Computed values

crystal	space group	method	result	observed
rock-salt PbTe	-	HSE06 hybrid DFT	calculated band gap 1.16 eV	band gap = 0.19 eV (rock salt, 4 K, earlier experiment)
tetragonal Pb2Rh	I4/mmm	r2SCAN meta-GGA	largest atomic moment 0.40 μB; magnetisation 0.07 T; size of the spin polarisation at Fermi level 6 %; lead of parallel spins over the best other order 6 meV per magnetic atom	-
RbPbBr3	P4/mbm	r²SCAN+rVV10	formation energy -1.42 eV/atom	-
cubic Ru2ScSn	Fm-3m	phonons alone in r²SCAN, at 300 K	mean free path of electrons at 300 K in r2SCAN 4.6 nm	-
rhombohedral CoMn2NiO6	R3	r²SCAN+U	volume 9.6 Å³/atom	-
Ca10O(PO4)6	P-6	r2SCAN meta-GGA	calculated least direct gap 3.49 eV	-
trigonal Cs3O14V5	P31m	DFT (PBEsol)	formation energy -2.38 eV/atom	-
CaS2	I4/mcm	r²SCAN+D3	density 2.81 g/cm³	-
hexagonal Al5RhTh3	P-62m	DFT (PBEsol)	resistivity at 300 K of a square wire 8 nm wide 43.7 μΩ cm	-
cubic Ga3Y	Pm-3m	r2SCAN meta-GGA	width of the hyperbolic range of photon energy 0.00 eV; chroma C* 2; lightness L* 88; redness a* -2; yellowness b* 0.00; least plasma energy over polarisations 7.17 eV	-
hexagonal HfN4ScTi2	P63/mmc	r2SCAN meta-GGA	width of the hyperbolic range of photon energy 0.00 eV; chroma C* 38; lightness L* 75; redness a* 9; yellowness b* 37; least plasma energy over polarisations 3.52 eV	-
tetragonal Al2S4Te	I4/m	r²SCAN+rVV10	lowest optical vibration at Γ 116 cm⁻¹; highest vibration at Γ, with the longitudinal shift 510 cm⁻¹	-
orthorhombic MgN2Sn	Pna21	r²SCAN+rVV10	density 5.14 g/cm³; energy above competing phases -141 meV/atom; cohesive energy 4.28 eV/atom	-
tetragonal Be2CuInTe4	I-4	PET-OMAD, harmonic (on a structure that the potential relaxed and DFT didn't)	lowest optical phonon at Γ (negative if imaginary) by a learned potential 58 cm⁻¹; highest phonon at Γ without the LO shift by a learned potential 476 cm⁻¹; lowest phonon among the waves that double the cell (negative if imaginary) by a learned potential 40 cm⁻¹; most imaginary phonon (negative, or 0 if there is none) by a learned potential 0 cm⁻¹; top of the phonon spectrum by a learned potential 483 cm⁻¹; mean phonon frequency by a learned potential 193 cm⁻¹	-
Li2InGaO4	Pc	r²SCAN+rVV10	density 4.71 g/cm³; energy above competing phases 47 meV/atom; cohesive energy 4.62 eV/atom	-
cubic Hf2PdTc	Fm-3m	DFT (PBEsol)	resistivity at 300 K of a square wire 8 nm wide 24.2 μΩ cm	-